DFT results

PBE+D3(BJ) predicts that monoclinic molybdenum sulfoselenide in Pm, #6 (superlattice with 1/1 periodicity) has a volume of 18.4 Å3/atom. WC predicts that monoclinic NbSb4Ta in P2/c, #13 (superlattice with 2/2 periodicity) has a volume of 22.6 Å3/atom. PBEsol predicts that Li2TaSbS6 in R3 (1 + 1 superlattice) has a volume of 19.1 Å3/atom. PBEsol predicts that trigonal AlAsGaN in P3m1, #156 has a volume of 16.5 Å3/atom. SevenNet-0 (machine-learned potential) predicts that tetragonal Ba2NbO6Ti in P4/mmm, #123 has a volume of 13.8 Å3/atom. PET-OMat-S (machine-learned potential) gives AlInMnNi in P4mm (3 + 3 superlattice) a volume of 14.4 Å3/atom. PBEsol predicts that Pd in Fm-3m has a volume of 14.5 Å3/atom. Experiment gives Pd (Fm-3m) a volume of 14.75 Å³/atom (diffraction). LDA predicts that tetragonal CNNbZr in P4/mmm, #123 (superlattice with 1/1 periodicity) has a volume of 11.1 Å3/atom.